DFT results

Crystal & Space group & Case & Functional & Remark & Volume per atom [A^3/atom] & experiment \\
\hline
lanthanum manganese iron oxide La$_{2}$MnFeO$_{6}$ & Fm$\bar{3}$m & - & PET-OMat-S (machine-learned potential) & - & 12 & - \\
Mn-Co-Fe compound MnCoFe$_{2}$ & C2/m & - & PET-OMat-S (machine-learned potential) & - & 11 & - \\
YLuAl2O6 & P-3m1 & +2.4% uniaxial strain along [0001] & SCAN & - & 12 & - \\
magnesium tin oxide MgSnO$_{2}$ & P4mm & at 6 GPa & PBE+D3(BJ) & - & 14 & - \\
Li$_{2}$TaSbO$_{6}$ & R3 & - & PBE & - & 11 & - \\
TiVO4 & Cmmm & -0.5% uniaxial strain along [001] & PET-OMat-S (machine-learned potential) & - & 11 & - \\
potassium silver zirconium sulfide KAgZrS$_{3}$ & Cmcm & - & PET-OMAD-S+D3(BJ) (machine-learned potential) & - & 21 & - \\
InSn & Cmme & at 1.5 GPa & rev-vdW-DF2 & - & 28 & - \\
SnAl7 & P4/mmm & - & PBEsol & - & 18 & - \\
potassium indium hafnium oxide KInHf$_{2}$O$_{6}$ & P4/mmm & at 7.5 GPa & PBEsol & - & 13 & - \\
ordered KCl$_{0.5}$I$_{0.5}$ & R$\bar{3}$m & - & LDA & - & 34 & - \\
fergusonite lanthanum niobate & - & - & MACE-MPA-0 (machine-learned potential) & - & 14 & volume 13.85 Å³/atom (diffraction) \\
Cr$_{2}$CO & P$\bar{6}$m2 & - & PBEsol+U & doubtful & 8 & - \\
monoclinic niobium tungsten titanium oxide (NbWTi2O8) & Cm & - & r2SCAN & - & 12 & - \\
TaSiC$_{2}$ & P3m1 & - & PET-OMat-S (machine-learned potential) & - & 12 & - \\
europium zirconium selenide EuZrSe$_{3}$ & Pnma & - & PBE+U & - & 26 & volume 24.99 Å³/atom (diffraction) \\
hafnium zirconium titanium nitride HfZrTiN$_{3}$ & P3m1 & - & r2SCAN & - & 11 & - \\
potassium scandium titanium oxide KScTi$_{2}$O$_{6}$ & P4/mmm & - & r2SCAN & - & 11 & - \\
CoNiSi2 & Pmc21 & at 6 GPa & MACE-MPA-0 (machine-learned potential) & - & 11 & - \\
yttrium barium copper oxide YBa$_{2}$Cu$_{3}$O$_{7}$ & Pmmm & under biaxial strain of -1% in the (001) plane & r2SCAN & - & 13 & unstrained YBa2Cu3O7 (Pmmm): volume 13.25 Å³/atom (diffraction) \\
Ag-Ni-In compound AgNi$_{3}$In$_{2}$ & P$\bar{6}$m2 & - & PBE & - & 17 & - \\
Ge$_{2}$SbGaTe$_{5}$ & P3m1 & under biaxial strain of -1.5% in the (0001) plane & rev-vdW-DF2 & - & 28 & - \\
Sn2SSe & R-3m & - & AM05 & - & 25 & - \\
CdIn$_{2}$Se$_{2}$Te$_{2}$ & Ama2 & - & PBE & - & 34 & - \\